Computed values

| compound | space group | system | method | DOS within ~0.2 eV of E_F [states/eV per atom] | modulus of rigidity (Hill average) [GPa] | VRH-averaged elastic modulus E [GPa] | elastic stiffness coefficient c11 [GPa] | elastic stiffness coefficient c12 [GPa] | elastic stiffness coefficient c44 [GPa] | measured |
|---|---|---|---|---|---|---|---|---|---|---|
| HfC | Fm3̄m | at the lattice parameters of NbC | DFT-PBE | 0.137 | 231.6 | 572.9 | 783.0 | 152.3 | 188.1 | unstrained HfC (B1 NaCl, Fm-3m): C11 = 500 GPa (298 K), C12 = 114 GPa (298 K); unstrained HfC (Fm-3m): shear modulus = 195 GPa (room-temperature experiment of Brown et al. 1966), Young's modulus = 424.4 GPa (ceramic, 298 K, sample density 11.94 g/cm3), C44 = 180 GPa |